DFT results

[DFT-LDA] Ti3Ta2NbRu6 in P-3m1, Zr substituting for Ta, 1 in 8: electronic DOS in a window of about ±0.4 eV centered on the Fermi energy = 1.050 states/eV per atom
[HSE06 hybrid DFT] TiCuGa in P-62m: electronic DOS in a window of about ±0.4 eV centered on the Fermi energy = 0.338 states/eV per atom
[r2SCAN meta-GGA] ScPtSn in P-62m: E_form = -1.08 eV/atom
[optB86b-vdW] In2Al2PAs3 in Amm2, neutral Al interstitial, 32-atom cell, from the pure elements (remark: doubtful: it includes the strain energy of another functional's geometry): E_form = 3.15 eV
[r2SCAN+SOC] Ti2TaMo2 in R-3m, (0001) surface, 4.6 Å film: work function φ = 3.66 eV
[HSEsol] (100) In3P2As surface in C2, film 18.9 angstroms in thickness: conduction band minimum below the vacuum level = 4.01 eV
[GGA-PBEsol] Rb2CaZnF6 in Fm-3m, neutral F vacancy, 40-atom cell: net spin magnetisation per cell = 1 Bohr magnetons, maximum spin magnetic moment on a single atom = 0.113 Bohr magnetons
[r2SCAN+D3(BJ)] VMoIr6 in P-6m2, neutral O interstitial, 24-atom cell: electronic DOS in a window of about ±0.4 eV centered on the Fermi energy = 0.499 states/eV per atom
[r2SCAN meta-GGA] (100) VRhAs surface in Pnma, film 6.0 angstroms in thickness (remark: doubtful: this method may have relaxed the cell to another structure than the given one): electronic DOS in a window of about ±0.2 eV centered on the Fermi energy = 0.512 states/eV per atom, spin polarization near E_F = 20.25 %, maximum spin magnetic moment on a single atom = 1.984 Bohr magnetons
[vdW-DF2] SnAsS in P-1: atomic volume = 31.3 Å³/atom
[GGA-PBEsol] Ca2Cu2CoO2S2 in I4/mmm: atomic volume = 13.7 Å³/atom
[GGA-PBEsol] Ni2SnSb in P-6m2, neutral Sb vacancy (VSb), 32-atom simulation cell: electronic DOS in a window of about ±0.4 eV centered on the Fermi energy = 0.525 states/eV per atom
[GGA-PBEsol] cubic HfV2O7 in Pa-3, Zr dopant on a vanadium site (Zr_V), 1-in-8 replacement: net spin magnetisation per cell = 1 Bohr magnetons, maximum spin magnetic moment on a single atom = 0.099 Bohr magnetons
[MACE-MPA-0 (machine-learned potential)] Cu2GeS3 in Imm2, (100) surface, 5.6 Å film: surface formation energy = 0.38 J m⁻²
[vdW-DF-cx] Pt7Ag6 in R-3m: electronic DOS in a window of about ±0.4 eV centered on the Fermi energy = 0.520 states/eV per atom
[PET-MAD-S 1.6 (machine-learned potential)] Ba4Cu4P2SbAs in Imm2: E_form = -0.87 eV/atom
[GGA-PBEsol] Ba2Ir2SO3 in Pm: atomic volume = 18.6 Å³/atom
[HISS] (100) orthorhombic SrCuO2 surface, film 3.6 angstroms in thickness: calculated band gap = 0.00 eV; vs measured: SrCuO2 (Cmcm): optical gap = 1.42 eV (roughly, for light polarised along the Cu–O chains, at 300 K, by optical absorption and photoreflectance, on a single crystal)
[r2SCAN+SOC] LaPd3In2 in P6_3/mmc, neutral La self-interstitial (La_i), 36 atoms per supercell, pure elements as reference (remark: doubtful): E_form = 2.08 eV
[BEEF-vdW] rock-salt InSe in Fm-3m, V substituting for In, 12.5% V: spin polarization near E_F = 2.13 %, maximum spin magnetic moment on a single atom = 2.256 Bohr magnetons
[r2SCAN meta-GGA] Al in Immm, Ir on a lattice site (IrAl), 1-in-48 replacement (remark: doubtful): energy of substitution = -2.16 eV
[HSE06 hybrid DFT] ordered Cd0.75Hg0.25S in Pm, Mn dopant on a Cd site (MnCd) (site 2 of 3), 1-in-12 replacement: calculated maximum bandgap in the neighbourhood of the Fermi energy = 1.626 eV, calculated ε(lowest unoccupied) − ε(highest occupied) = 1.626 eV, net spin magnetisation per cell = 5 Bohr magnetons, maximum spin magnetic moment on a single atom = 4.495 Bohr magnetons
[r2SCAN+D3(BJ)] TiIr2In in P4/mmm, neutral Ti-on-Ir antisite (TiIr), 32-atom simulation cell: electronic DOS in a window of about ±0.4 eV centered on the Fermi energy = 0.474 states/eV per atom
[GGA-PBEsol] ordered Cd0.2Zn0.8Se0.3S0.5Te0.2 in C2: atomic volume = 22.8 Å³/atom